[r2SCAN] BaRuIn2Ga (#123): Vzz at the Ga nucleus = -19.9 ×10²¹ V/m², asymmetry parameter of the electric field gradient at Ga = 0.00, absolute value of eQV_zz/h at the gallium nucleus = 82.3 MHz, highest-frequency Ga NQR line = 41.2 MHz
[r2SCAN] CaMoON2 (P1): K0 = 127 GPa
[r2SCAN] AgCu2F4 (#15): elastic stiffness constant C11 = 70.1 GPa, elastic stiffness constant C12 = 61.7 GPa, elastic stiffness constant C13 = 46.7 GPa, elastic stiffness constant C22 = 141 GPa, elastic stiffness constant C23 = 63.0 GPa, elastic stiffness constant C33 = 85.6 GPa
[r2SCAN] Ti2V2Ru (#139): atomic volume = 14.8 A^3/atom
[r2SCAN] Sr2Zn3Sn (#69): λ_dip (reflectance) = 440 nm, dip reflectance = 32 %
[r2SCAN+rVV10] La8Sn3Sb3 (C2) (remark: metallic, and in good metals electrons carry most of the heat): K/G = 1.87, longitudinal sound velocity vL = 3.70 km s⁻¹, speed of sound (transverse waves) = 2.07 km s⁻¹, Debye sound velocity vD = 2.30 km s⁻¹, ΘD = 214 K, κph,min = 0.42 W/m-K
[r2SCAN] MgAu2F8 (#14): Vzz at the Mg nucleus = -0.74 ×10²¹ V/m², asymmetry parameter of the electric field gradient at Mg = 0.49, absolute value of eQV_zz/h at the magnesium nucleus = 3.56 MHz, highest-frequency Mg NQR line = 1.02 MHz
[r2SCAN] V2Ni8Ge (C2/m): absolute value of eQV_zz/h at the germanium nucleus = 11.1 MHz, highest-frequency Ge NQR line = 1.72 MHz
[r2SCAN+rVV10] CdAs2 (Pna21): hole effective mass along [001] = 0.51 m_e, hole eff. mass (b direction) = 0.65 m_e, a-axis hole mass mh,a = 0.96 m_e; vs observed: CdAs2 (I4122): hole mass 0.094 m_e (along c, cyclotron resonance), hole mass 0.346 m_e (in the basal plane, cyclotron resonance)
[r2SCAN] TiTa3Mo (#8): colour parameter L* = 77, redness (a*) = 2, CIELAB b* = 1, chroma in the CIE L*a*b* colour space = 2
[r2SCAN+rVV10] SrSb3 (#12): product of resistivity and electron mean free path along the least favourable axis = 163 ×10⁻¹⁶ Ω m²
[r2SCAN] Zr2Nb2Pd (#139): atomic volume = 19.1 A^3/atom